DFT results

crystal & space group & case & measured & theory & remark & result \\
\hline
beta-SnSe & Cmcm & +1.6% uniaxial strain along [001], other dimensions held & unstrained SnSe (orthorhombic, Pnma): smallest direct gap 1.2 eV (300 K) & rev-vdW-DF2 & doubtful & theoretical smallest valence-to-conduction band gap at the same k-point 0.465 eV \\
Cu3ScSe3 & R-3, No. 148 & (0001) in-plane biaxial strain of +1.5% & - & DFT (r2SCAN) & - & hole eff. mass (directional harmonic avg.) 0.339 m₀; E_strain 3.230 meV per atom; half-trace of the in-plane stress tensor (compression negative) 1.942 GPa \\
rhombohedral indium oxide & - & +1% biaxial (10-10) strain at constant perpendicular cell length & unstrained In2O3 (cubic, Ia-3): electron mass 0.3 m_e & DFT-PBE & - & average electron effective mass 0.13 m₀ \\
CuSbF4 & Cmmm, No. 65 & P = 3 GPa & - & DFT-PBEsol & - & volume 14.1 Å³/atom \\
CaCu5-type Co5La & - & - & ordered moment 1.6 μB (for Co, 293 K, time-of-flight neutron powder diffraction) & PW91 & - & density of electronic states g(E) within roughly 0.2 eV on either side of the Fermi level 1.650 states/eV per atom; spin polarization P close to the Fermi level -80.38 %; maximum site-projected spin moment 1.491 μ_B \\
Pb2LaNaO6 & P4/mmm, No. 123 & - & - & MACE-MPA-0 (machine-learned potential) & - & ΔH_f -1.69 eV/atom \\
ordered Ge0.125Sn0.875 & P-43m, No. 215 & - & - & DFT (r2SCAN) & - & lattice parameter a 6.459 Å; calculated density 5.569 g/cm³; avg. NN distance r_NN 2.751 Å; distance from germanium to the closest atom in its first coordination shell 2.704 Å; first-shell Ge bond distance (max.) 2.704 Å \\
Mn2Pb4O7 & Cmce, No. 64 & - & - & PBE+U & - & volume 16.3 Å³/atom \\
AlGaS3 & C2/m, No. 12 & - & - & vdW-DF-C09 & doubtful & hole eff. mass (directional harmonic avg.) 0.475 m₀ \\
Pb3Si & P63mc, No. 186 & - & - & PET-OMat-S (machine-learned potential) & - & ΔH_f 0.40 eV/atom \\
Pb3P2O8 & C2 & - & Pb3P2O8 (C2/c): volume 15.05 Å³/atom (diffraction) & DFT-PBE & - & volume 15.3 Å³/atom \\
ordered InCl0.5Br0.5 & P4/mmm, No. 123 & - & - & DFT-PBE & doubtful & average high-frequency dielectric constant 6.955; polarization-averaged long-wavelength refractive index 2.637 \\
In2NI & P-6m2, No. 187 & - & - & r2SCAN+rVV10 & - & ΔH_f 0.03 eV/atom \\
Pb2ZrTiO6 & Pmm2 & -4.5% uniaxial strain along [010], other dimensions held & - & r2SCAN+rVV10 & - & theoretical E_gap 2.65 eV \\
SnTiCu2O6 & R3, No. 146 & - & - & SevenNet-0 (machine-learned potential) & without LO-TO splitting & highest optical phonon frequency at Γ 619 cm⁻¹ \\
LiFe6Ge3Si & R3m & -3.6% uniaxial strain along [0001] & - & MACE-MPA-0 (machine-learned potential) & - & E_strain 10.40 meV per atom; σ_uniaxial (tensile > 0) -7.704 GPa \\
Be3MgS2Te2 & R3m & - & - & MACE-MPA-0 (machine-learned potential) & - & elastic stiffness c44 27.22 GPa \\
RuGe & Pm-3m, No. 221 & under uniaxial strain of +2.4% in the [001] direction, other dimensions fixed & - & DFT-PBE & doubtful & E_strain 9.064 meV per atom \\
ordered SnS0.5Se1.5 & - & ultrathin sheet & - & HSEsol & - & theoretical E_gap 1.46 eV \\
TaRuO4 & Pmn21 & - & - & DFT-PBEsol & - & density of electronic states g(E) within roughly 0.4 eV on either side of the Fermi level 0.409 states/eV per atom \\
Zn3Mg3S5Se & P3m1, No. 156 & - & - & PBEsol+U & - & average electron effective mass 0.20 m₀ \\
tungsten diphosphide & Pa-3, No. 205 & - & WP2 (Cmc21): volume 14.64 Å³/atom (diffraction) & DFT (r2SCAN) & - & volume 17.3 Å³/atom \\
ordered Sn0.5Ge0.5 & Fm-3m, No. 225 & - & - & DFT (LDA) & - & bulk modulus B 71 GPa \\
ordered GaAs0.75Sb0.25 & Pmm2, No. 25 & - & - & PET-OMat-S (machine-learned potential) & - & ΔH_f -0.27 eV/atom \\
SnSi5C6 & P3m1, No. 156 & - & - & DFT-PBEsol & - & ΔH_f -0.01 eV/atom \\
Cd2MgS3 & P63mc, No. 186 & P = 4.5 GPa & - & HSE06@PBE & - & theoretical smallest valence-to-conduction band gap at the same k-point 2.754 eV \\
ordered Ga0.6Al0.4Sb & C2, No. 5 & - & - & DFT (r2SCAN) & - & lattice parameter a 13.76 Å; length of lattice vector b 6.156 Å; lattice parameter c 9.733 Å; calculated density 4.965 g/cm³; avg. NN distance r_NN 2.662 Å; β (conventional cell) 135.0 degrees \\
Li2SbOF5 & P31, No. 144 & +1.6% biaxial (0001) strain at constant perpendicular cell length & - & HSE06@PBE & - & theoretical E_gap 4.52 eV \\
ordered GeSe0.25S1.75 & - & ultrathin sheet, at the lattice parameters of Sn4SeS7 & - & DFT (r2SCAN) & - & theoretical E_gap 1.02 eV \\
zinc-blende gallium bismuthide & - & - & - & PBE+D3 & - & density of electronic states g(E) within roughly 0.2 eV on either side of the Fermi level 0.107 states/eV per atom \\
PbSi5N8 & Pm & - & - & DFT (r2SCAN) & doubtful & hole eff. mass (directional harmonic avg.) 1.913 m₀ \\
ordered Ge0.5Sn0.5S2 & - & ultrathin sheet & - & hybrid DFT (HSE06) & - & EA 5.21 eV \\